Calculated properties

compound  space group  case  theory  heat of formation [eV per atom]  expt.
cubic dizirconium carbide  -  -  r2SCAN  -0.7  -
KNa2RhH4  I4/m  -  r2SCAN  -0.3  -
TiRe4OsN2  P-6m2  -  r2SCAN  -0.5  -
Ba2Au  P63mc  -  r2SCAN+rVV10  -0.5  -
MnHfN2  P2/c  -  r2SCAN  -1.3  -
PtGeS  Pca21  non-spin-polarized  r2SCAN+rVV10  -0.7  -
Hf2Pd  I4/mmm  -  r2SCAN  -0.5  -
KAgBr2  P3m1  -  r2SCAN+rVV10  -1.1  -
CaNd2Pd2  P4/mbm  -  r2SCAN  -0.7  -
LiYF4 (lithium yttrium tetrafluoride)  P4/nbm  -  r2SCAN  -4.0  -
NiInSbO6  P312  -  r2SCAN+rVV10  -1.5  -
laurionite-type strontium hydroxide iodide  -  -  r2SCAN+rVV10  -2.1  -
L10 NiZn  -  -  r2SCAN  -0.3  -
Al2GeSe4  P1  -  r2SCAN+rVV10  -0.7  -
L12 YPt3  -  -  r2SCAN  -1.1  formation enthalpy -348 kJ/mol (give or take 0.021, by direct synthesis calorimetry)
full-Heusler YPd2Pb  -  -  r2SCAN+rVV10  -0.8  -
Zn(OH)F (zinc hydroxide fluoride)  Pnma  -  r2SCAN+rVV10  -1.8  -
Ba3SiO  Pnma  -  r2SCAN+rVV10  -1.4  -
Ba2P2O7 (dibarium pyrophosphate)  C2/c  -  r2SCAN  -3.0  -
YMgPb  I4/mmm  -  PBE  -0.4  -
Ni2Si (dinickel silicide)  Pnma  -  r2SCAN  -0.5  formation enthalpy -132 kJ/mol, or -0.455 eV/atom (anti-PbCl2 type, low-temperature form, 298 K)
Hg3PCl3  R-3m  -  r2SCAN+rVV10  -0.6  -
GeO(SO4)  C2/c  -  r2SCAN  -1.5  -
BaMgPt  P4/nmm  -  r2SCAN+rVV10  -0.7  -
TlAlSe2  C2/m  -  HSE06+D3  -0.8  -
LaAl3Ge  I4mm  -  PBE  -0.4  -
K2HoCl5  Pnma  -  r2SCAN+rVV10  -2.6  -
Yb2Pd2Cd  P4/mbm  -  r2SCAN+rVV10  -0.7  -
LiGe2N3  Cc  -  r2SCAN  -0.4  -
MgZrAs2H  P1  non-spin-polarized  r2SCAN  -0.6  -
SrSn2As2  R-3m  -  r2SCAN+rVV10  -0.7  -
Zr5Sn13O36  P-1  -  r2SCAN  -2.4  -